{"compound": "cubic calcium scandium gold oxide (Ca2ScAuO6)", "space_group": "Fm-3m, cubic", "method": "HSE06", "lowest optical phonon at the zone centre (negative if imaginary) [cm⁻¹]": -226.3}
{"compound": "HgIn2SeTe3", "space_group": "P1", "method": "PBEsol", "hole mass (harmonic mean over directions) [m_e]": 0.125, "shear modulus (Hill average) [GPa]": 14.17, "Young's modulus (Hill average) [GPa]": 36.11, "Poisson's ratio (Hill average)": 0.274, "longitudinal speed of sound in a polycrystal [km/s]": 2.662}
{"compound": "rhombohedral scandium indium oxide (Sc2InO)", "space_group": "R-3m, rhombohedral", "method": "TM", "volume [Å³ per atom]": 17}
{"compound": "cubic intermetallic MnGa4", "space_group": "Im-3m, cubic", "system": "under 2 GPa pressure", "method": "LDA", "density of states within about 0.4 eV of the Fermi level [states/eV per atom]": 0.496, "largest spin moment on one atom [μB]": 0.677, "lab value": "MnGa4 (cubic PtHg4 type, Im-3m) at ambient pressure: ordered moment 0.8 μB (for Mn, 1.5 K, neutron powder diffraction)"}
{"compound": "rhombohedral indium gallium phosphide (In3Ga4P7)", "space_group": "R3m, rhombohedral", "method": "PET-OMat-S+D3(BJ) (machine-learned potential)", "bulk modulus [GPa]": 72}
{"compound": "tetragonal francium scandium fluoride (Fr3ScF6)", "space_group": "I4/m, tetragonal", "system": "lattice parameters set to Fr3LuF6 values", "method": "r2SCAN", "remark": "without LO-TO splitting", "top optical phonon [cm⁻¹]": 473}
{"compound": "cubic francium barium strontium fluoride (Fr2BaSrF6)", "space_group": "Fm-3m, cubic", "system": "+2% equibiaxial strain in (111)", "method": "HSE06", "calculated smallest direct gap [eV]": 7.386, "energy relative to the unstrained cell [meV/atom]": 2.872, "mean in-plane stress, positive in tension [GPa]": 0.977}
{"compound": "tetragonal intermetallic MgCu", "space_group": "P4/mmm, tetragonal", "system": "lattice parameters set to MgNi values", "method": "HSE06", "density of states within about 0.2 eV of the Fermi level [states/eV per atom]": 0.233, "mean Fermi velocity [10⁵ m/s]": 13.82}
{"compound": "Ga2Al2P3Sb", "space_group": "C2", "method": "HSE06", "shortest distance from Sb to its first shell of neighbours [Å]": 2.591, "longest distance from Sb to its first shell of neighbours [Å]": 2.605}
{"compound": "monoclinic sodium yttrium indium oxide (Na2YInO4)", "space_group": "P2/m, monoclinic", "method": "r2SCAN", "remark": "without LO-TO splitting", "top optical phonon [cm⁻¹]": 524}
{"compound": "tetragonal intermetallic TiAu", "space_group": "P4/mmm, tetragonal", "method": "AM05", "resistivity times mean free path, ρλ (in the basal plane) [10⁻¹⁶ Ω m²]": 4.886, "resistivity times mean free path, ρλ (along c) [10⁻¹⁶ Ω m²]": 7.691}
{"compound": "orthorhombic CsH2I", "space_group": "Pmmn, orthorhombic", "system": "+0.8% equibiaxial strain in (001)", "method": "mBEEF", "volume [Å³ per atom]": 34}
{"compound": "cubic AlAsO4 (aluminum orthoarsenate)", "space_group": "F-43m, cubic", "method": "PET-OMat-S (machine-learned potential)", "remark": "without LO-TO splitting", "top optical phonon [cm⁻¹]": 1072}
{"compound": "orthorhombic magnesium cadmium telluride (MgCd2Te3)", "space_group": "Cmc2_1, orthorhombic", "method": "r2SCAN", "lattice constant a [Å]": 13.83, "lattice constant b [Å]": 7.984, "lattice constant c [Å]": 7.558, "density [g/cm³]": 5.029, "mean distance to the nearest neighbour [Å]": 2.811, "shortest distance from Mg to its first shell of neighbours [Å]": 2.796}
{"compound": "monoclinic barium lead tin sulfide (BaPb4SnS6)", "space_group": "C2/m, monoclinic", "method": "SCAN", "remark": "doubtful: it includes the strain energy of another functional's geometry", "energy of formation [eV per atom]": -0.9}
{"compound": "tetragonal intermetallic MgHf2Au3", "space_group": "P4/mmm, tetragonal", "system": "under 7.5 GPa pressure", "method": "r2SCAN", "remark": "without LO-TO splitting", "top optical phonon [cm⁻¹]": 267}
{"compound": "tetragonal cesium molybdenum fluoride (Cs2MoF5)", "space_group": "P4/mmm, tetragonal", "system": "-1.5% equibiaxial strain in (001)", "method": "r²SCANh", "remark": "not the ground state", "calculated band gap [eV]": 3.0}
{"compound": "tetragonal intermetallic MgZrRh", "space_group": "P4/nmm, tetragonal", "method": "PBEsol", "remark": "without LO-TO splitting", "top optical phonon [cm⁻¹]": 301}
{"compound": "Na4BaBi2", "space_group": "R-3m", "method": "PBEsol", "shear modulus (Hill average) [GPa]": 13.90, "Young's modulus (Hill average) [GPa]": 34.33, "elastic constant C11 [GPa]": 47.46, "elastic constant C12 [GPa]": 12.49, "elastic constant C13 [GPa]": 10.97, "elastic constant C33 [GPa]": 33.62}
{"compound": "trigonal molybdenum vanadium carbide (Mo4V2C3)", "space_group": "P31m, trigonal", "method": "PBEsol", "elastic constant C33 [GPa]": 478.6, "elastic constant C44 [GPa]": 129.4, "Poisson's ratio (Hill average)": 0.259, "longitudinal speed of sound in a polycrystal [km/s]": 7.628, "transverse speed of sound in a polycrystal [km/s]": 4.352, "elastic Debye temperature [K]": 633.9}
{"compound": "ullmannite-type BiIrSe", "method": "PBEsol", "volume [Å³ per atom]": 21}
{"compound": "orthorhombic magnesium nickel palladium antimonide (Mg3Ni4Pd2Sb3)", "space_group": "Imm2, orthorhombic", "method": "optB86b-vdW", "density of states within about 0.4 eV of the Fermi level [states/eV per atom]": 0.446}
{"compound": "rhombohedral Ga2Hg2Se3Te", "space_group": "R3m, rhombohedral", "method": "LDA", "energy of formation [eV per atom]": -0.2}
{"compound": "tetragonal intermetallic VIr2Zn", "space_group": "P4/mmm, tetragonal", "system": "-2% equibiaxial strain in (001)", "method": "PET-OMat-S (machine-learned potential)", "volume [Å³ per atom]": 14}